DFT results

Within HISS, neutral V_Sn in La₉ScSn₂ (P4/mmm, #123) (periodic cell with 24 atoms) is found to have a density of states within about 0.4 eV of the Fermi level of 1.154 states/eV per atom.
Neutral Pt_Fe (next to 5 Ni and 7 Pt) in Fe₃Pt₄PdNi₄ (Pm, #6) (periodic cell with 24 atoms) was studied in DFT (PBEsol), where its density of states within about 0.4 eV of the Fermi level equals 0.973 states/eV per atom, its spin polarisation near the Fermi level equals -37.39 %, its net spin moment of the cell equals 23.92 μB and its largest spin moment on one atom equals 3.091 μB.
Within DFT (PBEsol), neutral Ca_Rh in CaMg₄Rh (Pmma, #51) (relative to the pure elements, supercell of 48 atoms) is found to have a formation energy of 2.83 eV.
Within DFT (PBEsol), the (100) surface of YTiNbIr2 (I-4m2) (4.3 Å film) is found to have a work function of 4.00 eV.
Bi substituting for Hf in HfS3 (P21/m) (1 in 8) was studied in r2SCAN+rVV10, where its lattice constant a equals 5.137 Å, its lattice constant b equals 3.653 Å, its lattice constant c equals 9.105 Å, its mean distance from the doped site to its 8 nearest neighbours equals 2.866 Å and its change in volume per atom equals 3.609 %.
Within DFT (PBEsol), neutral Rhᵢ in Sc₂Rh₅P₂ (P4/mmm, #123) (relative to the pure elements, supercell of 36 atoms) is found to have a formation energy of 2.34 eV.
Within DFT (PBEsol), a (110)-oriented slab of Sc₃GaO (≈13-Å-thick layer with the outermost Sc substituted by Y, indices in the ordered crystal's lattice basis) is found to have a mean distance to the nearest neighbour of 2.317 Å, a height between the outermost atoms of 12.12 Å and a distance from a replaced site to the nearest atom of the rest of the film of 2.232 Å.
Within DFT-LDA, a (001) slab of YNi₄As₂ (P4₂/mnm, #136) (film 5.6 angstroms in thickness) is found to have a work function of 4.37 eV.
InGa₂Al₃Sb₂P₄ (P1, #1) was studied in PET-OMAD-S+D3(BJ) (machine-learned potential), where its longitudinal speed of sound in a polycrystal equals 5.235 km/s, its transverse speed of sound in a polycrystal equals 2.855 km/s and its elastic Debye temperature equals 334.0 K.
Al_Ge in Mn₂CoGe (F4̄3m, #216) (1/8 substitution) was studied in PBEsol+DMFT, where its largest lasting moment of a d shell in the paramagnet equals 3.334 μB and its largest instantaneous moment of a d shell equals 3.536 μB.
The (10-10) surface of β-Cr2N (P-31m) (4.1 Å film) was studied in DFT (r2SCAN), where its mean distance to the nearest neighbour equals 1.888 Å, its distance between the film's outermost nuclei equals 2.934 Å and its shortest distance between two atoms equals 1.847 Å.
Within DFT (PBEsol), a (112̄0) slab of ZnAlAsS (R3m, #160) (film 5.9 angstroms in thickness) is found to have a surface energy of 0.67 J/m2.
Within DFT (PBEsol), lanthanum cobalt oxyphosphide (P4/nmm, #129) is found to have a density of states within about 0.2 eV of the Fermi level of 0.326 states/eV per atom, a spin polarisation near the Fermi level of 14.09 % and a largest spin moment on one atom of 0.537 μB. Experimentally, it has an ordered moment of 0.295 μB (powder, for Co, dc magnetisation in the ferromagnetic phase).
Within r2SCAN+SOC, BaMgAg (I4/mmm) is found to have a density of states within about 0.2 eV of the Fermi level of 0.693 states/eV per atom.
Neutral V_Si (site 1 of 2) in ordered Ge₀.₅Si₂.₅N₄ (I4̄, #82) (periodic cell with 28 atoms) was studied in DFT (PBEsol) (remark: doubtful: the cell isn't fully relaxed), where its net spin moment of the cell equals 4 μB and its largest spin moment on one atom equals 0.452 μB.
La4CoBiSb (Amm2) was studied in AM05, where its formation energy equals -0.66 eV/atom.
ordered Mg₀.₄Cd₀.₃Hg₀.₃S₀.₂Se₀.₈ (Pm, #6) was studied in WC, where its hole mass (harmonic mean over directions) equals 0.161 m_e and its energy of mixing from Mg2Cd3SSe4 and Mg2Hg3SSe4 in the R3m structure equals 1.746 meV/atom.
Within DFT (PBEsol), Sn_Sb (6-fold site) in a sheet of ordered BiSbS₁.₅Se₁.₅ (1/12 substitution) is found to have a lattice constant a of 3.966 Å, a lattice constant b of 9.884 Å, a height between the outermost atoms of 5.871 Å, a mean distance from the doped site to its 6 nearest neighbours of 2.764 Å and a change in area per atom of 0.249 %.
Within vdW-DF3-opt1, In₃Al₄AsSb₆ (Cm, #8) is found to have a calculated gap between filled and empty levels of 0.000 eV.
Sb_Ag in Zr₂AgSe₄ (I4₁/amd, #141) (1/4 substitution) was studied in DFT (PBEsol), where its substitution energy equals 1.99 eV.
Within GW (G₀W₀@HSE06), Y2TaNbO8 (C2) is found to have a calculated band gap of 6.03 eV.
Within hybrid DFT (HSE06), Ru₄Au₅ (I4/mmm, #139) is found to have a formation energy of 0.39 eV/atom.
Zn_Pd in VPd₁₂ (Im3̄, #204) (1/24 substitution) was studied in hybrid DFT (HSE06), where its density of states within about 0.4 eV of the Fermi level equals 0.692 states/eV per atom.
Within evGW0@r2SCAN, antifluorite sodium selenide is found to have a calculated widest gap near the Fermi level of 4.040 eV and a calculated gap between filled and empty levels of 4.040 eV.
A neutral Se interstitial in Pb8S5Se3 (Pmm2) (32-atom cell, from the pure elements) was studied in DFT (PBEsol), where its formation energy equals 1.66 eV.
Within r2SCAN+rVV10, a (101̄1) slab of Nb₁₀Ge₇ (P3̄1m, #162) (film 8.4 angstroms in thickness) (remark: doubtful: it includes the strain energy of another functional's geometry) is found to have a surface energy of 2.17 J/m2.
A neutral Ba vacancy in Ba2CaBiO6 (R-3) (30-atom cell) was studied in HSE12, where its density of states within about 0.4 eV of the Fermi level equals 0.616 states/eV per atom.
Within MACE-MPA-0 (machine-learned potential), CoPTe (P2₁/c, #14) is found to have a formation energy of -0.33 eV/atom.
GeSi4C4Sn (I-4) was studied in hybrid DFT (HSE06), where its calculated widest gap near the Fermi level equals 1.744 eV and its calculated gap between filled and empty levels equals 1.744 eV.
InCrBF6 (P1) was studied in DFT-LDA, where its largest spin moment on one atom equals 3.889 μB.
A (100) slab of LiFeCl₄ (I4̄, #82) (film 11.1 angstroms in thickness) was studied in HSE03, where its electron affinity equals 5.89 eV.
A (112̄0) slab of ordered Mg₀.₄Zn₀.₆S₀.₈Te₀.₂ (R3m, #160) (film 7.9 angstroms in thickness) was studied in hybrid DFT (HSE06), where its calculated band gap equals 3.04 eV.